compound; space group; case; measured; theory; mean atomic volume [Å^3/atom]
Au4In3Sb3; P3m1, no. 156; -2% (0001) biaxial strain; -; DFT (PBEsol); 23.3
C4H8CuN2O4; P2_1/c, no. 14; at a pressure of 4 GPa; C4H8CuN2O4 (P21/c) at ambient pressure: volume 8.43 Å³/atom (298 K, diffraction); r2SCAN+D3(BJ); 7.1
MnFeCo6; Cmmm, no. 65; -; -; MEAM (force field); 11.3
Mg3Pb4S7; R-3m, no. 166; at a pressure of 6 GPa; -; DFT (PBEsol); 20.4